First-principles data

We ran HSE03 on an isolated sheet of BeSiCS (remark: doubtful) and found that its electron affinity is 4.31 eV.
When the (11-20) face of Zn2AsBr [R3m, no. 160] (slab thickness = 8.1 Å) is calculated with HSE06, the theoretical band gap is 2.11 eV.
We ran rev-vdW-DF2 on ordered W0.5Mo0.5Se0.5TeS0.5 [P3m1, no. 156] and found that its density is 8.129 g/cm³, its mean distance to the nearest neighbour is 2.573 Å, its lattice constant a is 3.383 Å, its lattice constant c is 13.32 Å, its mean distance from Te to its 3 nearest neighbours is 2.726 Å and its mean distance from S to its 3 nearest neighbours is 2.442 Å.
We ran LDA on the (100) face of FeB-type TiSi (slab thickness = 9.7 Å) and found that its density of states within about 0.2 eV of the Fermi level is 0.554 states/eV per atom.
When rutile VO2 [P42/mnm, no. 136] is calculated with rev-vdW-DF2, the net moment is 0.33 μB per atom.
We ran AM05 on a neutral Ba interstitial (Ba_i) in Ba2TiO4 [I4/mmm, no. 139] (supercell size: 35 atoms) and found that its theoretical widest gap near the Fermi level is 2.261 eV and its theoretical gap between filled and empty levels is 0.000 eV.
We ran PBE on the (10-10) surface of YAgPb [P-62m] (19.6 Å film) and found that its density of states within about 0.2 eV of the Fermi level is 0.282 states/eV per atom.
When the (110) face of Si [Ia-3, no. 206] (H-terminated 9.4 Å slab) is calculated with LDA, the theoretical band gap is 0.52 eV. Measurements on bulk Si (Ia-3) find a band gap of 0.03 eV (far-infrared transmission).